Formula	Space group	System	Method	Remark	Result	experiment
BaAgBiSe3	P21/m	-	PBEsol	-	bulk modulus 40 GPa	-
MoW5Co2	P-4m2	-	HSE12s	-	calculated band gap 0.00 eV	-
Ga2BiSb	P-4m2	-	WC	-	calculated band gap 0.00 eV	-
GaAl3P3Sb	Cm	-	HSE06	without LO-TO splitting	highest zone-center phonon 428 cm⁻¹	-
Sc2GeS	R-3m	-	r2SCAN	-	resistivity times mean free path, ρλ (in the basal plane) 31.06 10⁻¹⁶ Ω m²; resistivity times mean free path, ρλ (along c) 43.78 10⁻¹⁶ Ω m²	-
orthorhombic bismuth metasilicate	Cmc2_1	-3% uniaxial strain along [100]	PET-OMAD-S+D3(BJ) (machine-learned potential)	-	energy relative to the unstrained cell 3.567 meV/atom; uniaxial stress, positive in tension -2.667 GPa	-
HfTi3N4	Pm-3m	-	LDA	doubtful: it includes the strain energy of another functional's geometry	formation energy -2.14 eV per atom	-
NaHf2N3	P-3m1	-0.5% biaxial strain in the (0001) plane	vdW-DF3-opt2	-	calculated smallest direct gap 2.575 eV	-
Ag2In	Immm	-	r2SCAN	-	density of states within about 0.2 eV of the Fermi level 0.271 states/eV per atom; Drude plasma energy (mean over directions) 8.328 eV; resistivity times mean free path, ρλ (mean over directions) 10.05 10⁻¹⁶ Ω m²	-
cubic dititanium carbide	-	-	GFN1-xTB (tight binding)	-	volume 12.7 Å³ per atom	-
Cd2HfZn3	P4/mmm	-	PBEsol	without LO-TO splitting	highest zone-center phonon 175 cm⁻¹	-
CaPdAg4	F-43m	+1% biaxial strain in the (111) plane	SevenNet-l3i5 (machine-learned potential)	-	energy relative to the unstrained cell 1.351 meV/atom; mean in-plane stress, positive in tension 1.063 GPa	-
titanium monosulphide (TiS)	I4_1md	-	BLYP	-	volume 15.9 Å³ per atom	TiS (R-3m): volume 14.86 Å³/atom (diffraction)
ScAlN2	I4_1/amd	-4.5% biaxial strain in the (110) plane, other dimensions held	r²SCAN+rVV10	-	energy relative to the unstrained cell 89.61 meV/atom; mean in-plane stress, positive in tension -35.04 GPa	-
yttrium(III) nitride (YN)	P6_3/mmc	+1.5% shear strain between [1-100] and [11-20]	r2SCAN	-	energy relative to the unstrained cell 0.255 meV/atom; shear stress 0.319 GPa	-
Na2AcYSe4	P2/m	-	optB86b-vdW	-	hole mass (harmonic mean over directions) 0.551 m_e	-
MgLaNi2Sb2	P-3m1	-	HSE06	-	calculated band gap 0.00 eV	-
NbTa3	P4/mmm	-	PBEsol	-	volume 17.6 Å³ per atom	-
LaFeGa5	P4/mmm	-	r²SCAN+rVV10	not the ground state; doubtful	volume 18.4 Å³ per atom	-
silver lanthanum double molybdate (LaAgMo2O8)	I-4	-	LDA	-	calculated band gap 2.39 eV	-
CdMg3Se2STe	Cm	-	HSE06	-	calculated smallest direct gap 2.513 eV	-
NbVW	P-3m1	+1.8% shear strain between [0001] and [1-100]	HSE06	-	lowest optical phonon at the zone centre (negative if imaginary) 131.7 cm⁻¹	-
Al2SeSTe	Cc	-	PBEsol	-	formation energy -0.78 eV per atom	-
AuCuInGaSe4	I-4	-	PET-OMat-S (machine-learned potential)	-	formation energy -0.39 eV per atom	-
PdNiSi2	Pmn2_1	on the lattice of CoNiSi2	r2SCAN	-	electron-phonon coupling constant λ 0.317; electrons' mean free path at 300 K 11.40 nm	-
PtPd2Cd	P4/mmm	-	r²SCAN-L	-	density of states within about 0.2 eV of the Fermi level 0.895 states/eV per atom; mean Fermi velocity 3.613 10⁵ m/s	-
W2GaC	R3m	-	rSCAN	-	density of states within about 0.2 eV of the Fermi level 0.589 states/eV per atom; mean Fermi velocity 4.538 10⁵ m/s	-
antimony(III) bromide (SbBr3)	P-1	at 3 GPa	HSE06+D3(BJ)	-	calculated smallest direct gap 2.614 eV	-
Rb2CdF2Cl2	I4/mmm	-	B3LYP+SOC	-	lowest optical phonon at the zone centre (negative if imaginary) 51.62 cm⁻¹	-
3R-tungsten(IV) selenide	R3m	-	HSE06+D3(BJ)	doubtful: it includes the strain energy of another functional's geometry	energy relative to the trigonal prismatic (2H) structure 2.68 meV/atom	-
hcp elemental lead	-	started as C2/m	WC	doubtful: it includes the strain energy of another functional's geometry	energy relative to the fcc structure 6.18 meV/atom	-
PdNi2Ge4	R-3m	-	BEEF-vdW	-	formation energy -0.21 eV per atom	-